Simulation summary

formula  symmetry  case  theory  remark  result  lab value
Pd₂TiNiGe₂  No. 187  -  DFT (PBE)  doubtful: it includes the strain energy of another functional's geometry  formation energy per atom -0.33 eV/atom  -
RbAuSe  No. 63  +1.5% shear deformation between [001] and [010]  DFT (PBE)  without LO-TO splitting  highest Γ-point phonon frequency 222 cm^-1  -
tetragonal rutile SnO₂  -  +2% [100] uniaxial strain  DFT (PBEsol)  -  hole effective mass mh* harmonically averaged over directions 1.583 m₀; E_strained − E_unstrained 1.589 meV/atom; tension-positive uniaxial stress 2.223 GPa  -
ZnCdTe₂  No. 122  -  DFT (PBEsol)  -  calculated smallest valence-to-conduction band gap at the same k-point 0.885 eV  -
Zr₃Al₃C₅  No. 194  (10-10) biaxial strain, ε = -4.5%  PET-OMat-S (machine-learned potential)  -  volume 11.5 Å3/atom  -
CoAgAl  F-43m  -  DFT-LDA  not the ground state  near-Fermi-level density of states (DOS, window half-width ≈ 0.2 eV) 1.928 states/eV per atom; average Fermi velocity 1.682 10⁵ m/s; electron spin polarization in an energy window around EF -75.07 %; max. atomic spin moment ms 1.438 μ_B  -
MgZnBr4  Cmmm  -  PBEsol+D3(BJ)  -  conduction-band effective mass 0.25 m₀  -
Si₂ZrO₆  No. 71  -  r2SCAN meta-GGA  -  crystal density 4.237 g/cc; mean nearest-neighbour distance 1.737 Å; lattice parameter a 4.546 Å; unit cell dimension b 5.016 Å; unit cell dimension c 8.366 Å; mean distance d_avg of the 8 nearest atoms from the Si site 2.179 Å  -
GaAlN2  P3m1  -  revPBE  without LO-TO splitting  highest Γ-point phonon frequency 688 cm^-1  -
ZrHfO₄  No. 14  -  DFT (PBEsol)  -  shortest Hf–X distance (X in the first shell) 2.082 Å; longest Hf bond length in the first coordination shell 2.087 Å  -
La₂ScLuO₆  No. 6  -  r2SCAN meta-GGA  doubtful  hole effective mass mh* harmonically averaged over directions 2.646 m₀  -
Ge3SiO8  P2/m  -0.8% uniaxial strain along [001]  DFT (PBE)  -  lattice parameter a 4.432 Å; unit cell dimension b 2.858 Å; unit cell dimension c 8.789 Å; crystal density 5.577 g/cc; mean nearest-neighbour distance 1.853 Å; shortest Ge–X distance (X in the first shell) 1.875 Å  -
L12 Pt₃Ga  -  -  SevenNet-l3i5 (machine-learned potential)  -  formation energy per atom -0.45 eV/atom  formation enthalpy = -165 kJ/mol (powder, direct synthesis calorimetry at 1373 K)
NaMg  No. 59  -  PW91  -  near-Fermi-level density of states (DOS, window half-width ≈ 0.2 eV) 0.451 states/eV per atom  -
Ge₂Ga₂Te₅  No. 164  -  DFT-LDA  -  near-Fermi-level density of states (DOS, window half-width ≈ 0.2 eV) 0.355 states/eV per atom  -
Mg3ZnO4  Pm-3m  -  DFT (PBE)  -  volume 9.8 Å3/atom  -
Hf₂TiGeO₈  No. 10  -  DFT (PBEsol)  -  formation energy per atom -3.00 eV/atom  -
cubic SrTiO₃  No. 221  (001) biaxial strain, ε = +1%  DFT (PBEsol)  -  lowest optical phonon frequency at Γ (imaginary shown as negative) -141.2 cm^-1; relative permittivity εr (electronic contribution, averaged over directions) 6.404  unstrained SrTiO3 (perovskite, Pm-3m): electronic permittivity = 5.2
CoCu  P-6m2  +0.75% biaxial strain in the (10-10) plane  r2SCAN meta-GGA  -  near-Fermi-level density of states (DOS, window half-width ≈ 0.2 eV) 0.524 states/eV per atom; average Fermi velocity 5.310 10⁵ m/s; electron spin polarization in an energy window around EF -45.84 %; max. atomic spin moment ms 1.872 μ_B  -
BaNaAgSnSe₄  No. 5  P = 2 GPa  PET-OMat-S (machine-learned potential)  -  volume 28.3 Å3/atom  -
NbW3S3Se5  Cm  -  r2SCAN+rVV10  doubtful: it includes the strain energy of another functional's geometry  formation energy per atom -0.80 eV/atom  -
Cd₄TeSe₃  No. 215  -  DFT (PBEsol)  -  crystal density 5.694 g/cc; mean nearest-neighbour distance 2.667 Å; lattice parameter a 6.192 Å; mean distance d_avg of the 4 nearest atoms from the Cd site 2.682 Å  -
Y₂CaSe₄  No. 227  -  DFT (PBEsol)  -  hole effective mass mh* harmonically averaged over directions 0.657 m₀; Voigt–Reuss–Hill shear modulus 9.26 GPa; modulus of elasticity (Hill average) 26.21 GPa; C11 55.89 GPa; C12 49.39 GPa  -
BN  No. 216  -3% [111] uniaxial strain  CHGNet 0.3.0 (machine-learned potential)  -  E_strained − E_unstrained 10.70 meV/atom; tension-positive uniaxial stress -20.01 GPa  -
KAlSTe  No. 25  -  r2SCAN meta-GGA  -  formation energy per atom -1.02 eV/atom  -
CdAs2  I4122  -1% biaxial strain in the (001) plane  r2SCAN meta-GGA  -  volume 25.1 Å3/atom  -
RbCaInP2  P-4m2  -1.2% biaxial strain in the (001) plane  DFT (PBE)  -  volume 34.8 Å3/atom  -
GdCo2Al9  P6/mmm  -  PBE+U  -  max. atomic spin moment ms 7.000 μ_B  -
AlScInN₃  No. 12  ordered C2 structure with 57% unlike-atom pairs  vdW-DF-C09  doubtful  hole effective mass mh* harmonically averaged over directions 0.571 m₀  -
GeSSe  No. 7  -  DFT-LDA  -  calculated Eg 1.68 eV  -
ZnIn₂Se₄  No. 39  -  HSE06@PBE  -  calculated Eg 1.75 eV  ZnIn2Se4 (I-4): band gap = 1.82 eV
alpha-Ti  No. 194  (0001)-plane biaxial strain: +1%, cell clamped out of plane  GFN1-xTB (tight binding)  -  lowest optical phonon frequency at Γ (imaginary shown as negative) 151.6 cm^-1  -